Formula  Space group  lab value  Functional  Volume [Å³ per atom]
Na2TiF6 (sodium hexafluorotitanate)  P321  Na2TiF6 (P-3m1): volume 13.93 Å³/atom (diffraction)  r2SCAN+rVV10  13.4
Heusler ScNi2Al  -  -  r2SCAN meta-GGA  13.6
ZrAs  Fm-3m  ZrAs (P63/mmc): volume 20.16 Å³/atom (diffraction)  r2SCAN+rVV10  20.2
hafnium beryllium silicide HfBeSi  P63/mmc  -  r2SCAN meta-GGA  14.0